## rhombohedral SnP2S6 (R3)
PBE+D3 results
volume per atom: 22.1 Å³ per atom

## MoPt2-type VPt2
r2SCAN results
a-axis length: 2.730 Å
b lattice parameter: 3.823 Å
length of lattice vector c: 8.363 Å
experiment: a = 2.73, b = 3.8, c = 8.323 Å (diffraction, on the paper's own axes)

## monoclinic Na2In2GeS6 (Cc)
rVV10 results
formation enthalpy: -0.78 eV atom⁻¹

## triclinic Tl4Ta2S11 (P-1)
vdW-DF-cx results
a-axis length: 7.673 Å
b lattice parameter: 8.806 Å
length of lattice vector c: 13.177 Å
angle between the b and c axes: 73.22 deg
β: 88.60 deg
interaxial angle gamma: 85.91 deg